## KLiTa2O6 in R3
WC results
computed widest gap near the Fermi level: 2.838 eV
computed gap between filled and empty levels: 2.838 eV

## gray selenium (Se)
PBE+D3(BJ) results
computed widest gap near the Fermi level: 0.553 eV
computed gap between filled and empty levels: 0.553 eV
observed: band gap = 1.8 eV (hexagonal selenium, quoted experimental value)